{"formula": "XeC2O4F2", "sg": "C2/m", "case": "-4.5% biaxial strain in the (100) plane", "xc": "rVV10", "conduction-band effective mass [m₀]": 2.53}
{"formula": "Y2SnTe4", "sg": "P-1", "case": "P-1 atomic arrangement", "xc": "r²SCAN", "remark": "doubtful", "directionally averaged hole effective mass (harmonic mean) [m₀]": 0.553}
{"formula": "Na4ZnBi2", "sg": "R-3m", "xc": "HSE06", "calculated minimum direct band gap [eV]": 0.804}
{"formula": "InSb", "sg": "P6_3/mmc", "case": "at a pressure of 1 GPa", "xc": "MACE-MPA-0 (machine-learned potential)", "V/N [Å³ per atom]": 28.4, "expt.": "InSb (F-43m) at ambient pressure: volume 34.12 Å³/atom (diffraction)"}